First-principles data

rutile GeO2 (space group P42/mnm), +2% uniaxial strain along [001]; GW (G₀W₀@HSE06); calculated lowest direct band-gap energy E_dir 4.486 eV; vs lab value: unstrained GeO2 (rutile, P42/mnm): band gap = 4.68 eV
α-PbO (space group P4/nmm), -3% uniaxial strain along [001]; DD-PBE0; calculated lowest direct band-gap energy E_dir 3.181 eV; vs lab value: unstrained PbO (P4/nmm): smallest direct gap = 2.84 eV (300 K, optical absorption)